DFT results

## TaAl2 (space group Pmmn)
r2SCAN results
DOS within ~0.2 eV of EF: 0.481 states/eV per atom
polarization-averaged intraband plasma energy: 6.199 eV
bulk resistivity × MFP, directional mean: 9.493 10⁻¹⁶ Ω m²

## LaPtGaN (space group P4/nmm)
r2SCAN+SOC results
DOS within ~0.2 eV of EF: 0.306 states/eV per atom

## BaSrZnGa (space group R3m)
PBEsol results
DOS within ~0.2 eV of EF: 1.086 states/eV per atom
Fermi velocity averaged over the Fermi surface: 2.252 10⁵ m/s
polarization-averaged intraband plasma energy: 2.581 eV
intraband plasma energy for polarisation parallel to the basal plane: 2.877 eV
Drude plasma frequency for light polarized along c: 1.853 eV
bulk resistivity × MFP, directional mean: 20.83 10⁻¹⁶ Ω m²

## HfTaTi2N4 (space group I4/mmm)
HSE06 results
DOS within ~0.2 eV of EF: 0.345 states/eV per atom

## C11b Cr2Al
HISS results
DOS within ~0.2 eV of EF: 0.383 states/eV per atom
Fermi velocity averaged over the Fermi surface: 5.605 10⁵ m/s

## PbSi3C6 (space group Cm), at 10 GPa
r2SCAN results
DOS within ~0.2 eV of EF: 0.156 states/eV per atom

## Hf3Si2 (space group P4/mbm)
r2SCAN results
DOS within ~0.2 eV of EF: 0.631 states/eV per atom

## Ca2CuZn (space group R3m)
optPBE-vdW results
DOS within ~0.2 eV of EF: 0.681 states/eV per atom
Fermi velocity averaged over the Fermi surface: 5.032 10⁵ m/s

## BGa3P3Sb (space group P3m1)
PBEsol results
DOS within ~0.2 eV of EF: 0.181 states/eV per atom
VRH shear modulus G: 35.88 GPa
Hill-averaged Young's modulus: 93.61 GPa
c11: 115.3 GPa
c12: 63.77 GPa
c13: 43.73 GPa

## MoSi2-type Au2Al, +3% biaxial strain in the (110) plane, other dimensions held
mBEEF results
DOS within ~0.2 eV of EF: 0.230 states/eV per atom
Fermi velocity averaged over the Fermi surface: 12.07 10⁵ m/s
elastic strain energy: 28.12 meV/atom
mean biaxial stress (tension positive): 8.560 GPa

## ZrTaSn (space group P4/nmm)
HSE06 results
DOS within ~0.2 eV of EF: 0.387 states/eV per atom

## ThCr2Si2-type LaNi2As2, +1.5% biaxial strain in the (001) plane, other dimensions held
r2SCAN-L results
DOS within ~0.2 eV of EF: 0.560 states/eV per atom

## NiAuBi3 (space group P2_1/m), +6.75% shear strain between [010] and [001]
PBEsol results
DOS within ~0.2 eV of EF: 0.444 states/eV per atom
elastic strain energy: 4.054 meV/atom
τ: 0.864 GPa

## WPd3 (space group I4/mmm), at 5 GPa
SG4 results
DOS within ~0.2 eV of EF: 0.632 states/eV per atom
Fermi velocity averaged over the Fermi surface: 3.975 10⁵ m/s

## TiAgAl6 (space group P4/mmm), on the lattice of TiCuAl6
rSCAN results
DOS within ~0.2 eV of EF: 0.524 states/eV per atom

## Ir2PdGe3 (space group P4/mmm)
r2SCAN+SOC results
DOS within ~0.2 eV of EF: 0.630 states/eV per atom

## Cu2Al (space group Fm-3m), on the lattice of Au2Al
MS2 results
DOS within ~0.2 eV of EF: 0.446 states/eV per atom
Fermi velocity averaged over the Fermi surface: 10.14 10⁵ m/s

## Ba5Ga (space group P4/mmm)
PBEsol results
DOS within ~0.2 eV of EF: 1.464 states/eV per atom
VRH shear modulus G: 7.22 GPa
Hill-averaged Young's modulus: 17.75 GPa
c11: 29.46 GPa
c12: 3.05 GPa
c13: 5.65 GPa

## YGdAl4 (space group F-43m)
AM05+U results
DOS within ~0.2 eV of EF: 0.556 states/eV per atom
spin polarisation near the Fermi level: -20.29 %
maximum site-projected spin moment: 7.014 μ_B

## TiCuAl6 (space group P4/mmm)
HSE06 results
DOS within ~0.2 eV of EF: 0.439 states/eV per atom

## Ti3WRu2 (space group P4/mmm)
PBEsol results
DOS within ~0.2 eV of EF: 0.577 states/eV per atom
VRH shear modulus G: 98.29 GPa
Hill-averaged Young's modulus: 257.3 GPa
c11: 377.3 GPa
c12: 161.0 GPa
c13: 144.2 GPa

## CaTi2Pt2 (space group I4/mmm), on the lattice of CaZr2Pt2
MS-B86bl results
DOS within ~0.2 eV of EF: 0.649 states/eV per atom

## Nb2V3Fe (space group R-3m)
LDA results
DOS within ~0.2 eV of EF: 0.992 states/eV per atom

## BaMgZnGa2 (space group I-4m2)
HSE06 results
DOS within ~0.2 eV of EF: 0.387 states/eV per atom

## CaPdN (space group P4/mmm)
r2SCAN-L results
DOS within ~0.2 eV of EF: 0.564 states/eV per atom
Fermi velocity averaged over the Fermi surface: 4.525 10⁵ m/s

## D022 VPt3 (space group I4/mmm), -0.75% uniaxial strain along [110]
optB88-vdW results
DOS within ~0.2 eV of EF: 0.923 states/eV per atom
Fermi velocity averaged over the Fermi surface: 3.157 10⁵ m/s
spin polarisation near the Fermi level: 29.47 %
maximum site-projected spin moment: 0.660 μ_B
measured: unstrained VPt3 (phase not stated): ordered moment 1 μB (for V, 1.7 K, atomically ordered)

## ScNiSi (space group P-62m)
r2SCAN+rVV10 results
DOS within ~0.2 eV of EF: 0.344 states/eV per atom

## BaCuIn3 (space group Pm-3m)
PBEsol results
DOS within ~0.2 eV of EF: 0.677 states/eV per atom
VRH shear modulus G: 9.52 GPa
Hill-averaged Young's modulus: 26.65 GPa
c11: 77.63 GPa
c12: 27.15 GPa
c44: 4.27 GPa

## Cu4AgIn (space group C2/m), on the lattice of Au4AgIn
HSE06 results
DOS within ~0.2 eV of EF: 0.268 states/eV per atom

## Ru2HfGe2 (space group I4/mmm), on the lattice of Co2HfGe2
r2SCAN results
DOS within ~0.2 eV of EF: 0.659 states/eV per atom

## D03 Fe3Ge, +2% biaxial strain in the (110) plane
LDA results
DOS within ~0.2 eV of EF: 0.885 states/eV per atom
Fermi velocity averaged over the Fermi surface: 2.547 10⁵ m/s
spin polarisation near the Fermi level: -24.51 %
maximum site-projected spin moment: 2.519 μ_B
measured: unstrained Fe3Ge (Pm-3m): ordered moment 2.2 μB (for Fe, by magnetisation measurements)

## Zr2GaSb3 (space group P-4m2)
AM05 results
DOS within ~0.2 eV of EF: 0.376 states/eV per atom